Calculated properties

When InGa2P2As (I-4m2) is calculated with PET-OMAD-S (machine-learned potential), the E_form is -0.29 eV atom⁻¹.
When anatase-type ZrO2 is calculated with SevenNet-0 (machine-learned potential), the E_form is -3.36 eV atom⁻¹. Experimentally, ZrO2 (α, monoclinic, P21/c) has a formation enthalpy of -263.04 kcal/mol (single crystal, 298.15 K).
When WSnS4 (P-6m2) is calculated with PBE+D3(BJ), the E_form is -0.51 eV atom⁻¹.
When ScLi2AsS4 (C2/m) is calculated with DFT (LDA) (remark: doubtful: it includes the strain energy of another functional's geometry), the E_form is -1.32 eV atom⁻¹.
We ran DFT (PBE) on FePt3 (C2/m) and found that its E_form is -0.14 eV atom⁻¹. Measurements on FePt3 (Pm-3m) find a formation enthalpy of -82.6 kJ/mol (give or take 0.024).
We ran DFT (PBE) on TaC (P63mc) (remark: doubtful: it includes the strain energy of another functional's geometry) and found that its E_form is -0.10 eV atom⁻¹. Experiment gives TaC (Fm-3m) a formation enthalpy of -144.1 kJ/mol, or -0.7467 eV/atom (298 K).
We ran r2SCAN+rVV10 on In8Te2Se3S3 (P3m1) and found that its E_form is -0.61 eV atom⁻¹.
When VPd3 (Pm-3m) is calculated with DFT (PBE) (remark: not the ground state), the E_form is -0.23 eV atom⁻¹.
When NiRu2Al3 (P-3m1) is calculated with DFT (PBE), the E_form is -0.71 eV atom⁻¹.
When Sr2SbNbO6 (P4/mmm) is calculated with DFT (PBEsol), the E_form is -2.37 eV atom⁻¹.
We ran DFT (PBEsol) on Al4CuIr (P4/mmm) (remark: doubtful: it includes the strain energy of another functional's geometry) and found that its E_form is -0.33 eV atom⁻¹.
When NbTaLi2O6 (C2) is calculated with DFT (PBEsol) (remark: doubtful: it includes the strain energy of another functional's geometry), the E_form is -2.73 eV atom⁻¹.
We ran DFT (r2SCAN) on ordered W0.75Mo0.25O3 (P4mm) and found that its E_form is -2.24 eV atom⁻¹.
We ran DFT (PBE) on MoNb2V2C5 (R-3m) and found that its E_form is -0.39 eV atom⁻¹.
We ran DFT (PBE) on a two-dimensional (2D) nanosheet of ordered W0.5Mo0.5S2 and found that its E_form is -0.69 eV atom⁻¹.
We ran DFT (PBE) on ordered Hf0.5Ti0.5Si2 (F222) and found that its E_form is -0.50 eV atom⁻¹.
We ran DFT (r2SCAN) on ordered Zr0.5Ti0.5Si2 (C2/m) and found that its E_form is -0.57 eV atom⁻¹.
When Al2InP2As (I-4m2) is calculated with DFT (PBE) (remark: doubtful: it includes the strain energy of another functional's geometry), the E_form is -0.44 eV atom⁻¹.
We ran DFT (LDA) on Cu3ZnMg2 (R-3m) and found that its E_form is -0.19 eV atom⁻¹.
We ran PBE+D3(BJ) on ZnCdAsCl (P3m1) and found that its E_form is -0.27 eV atom⁻¹.
We ran PBE+D3(BJ) on SnSeTe (P3m1) and found that its E_form is -0.21 eV atom⁻¹.
We ran SevenNet-0 (machine-learned potential) on ordered Mg0.5Zn0.5O (Pm) and found that its E_form is -2.04 eV atom⁻¹.
We ran rev-vdW-DF2 on TiPbO2Te (Pmm2) and found that its E_form is -1.60 eV atom⁻¹.
When BaSrHfSnO6 (P4/nmm) is calculated with DFT (PBE) (remark: doubtful: it includes the strain energy of another functional's geometry), the E_form is -2.74 eV atom⁻¹.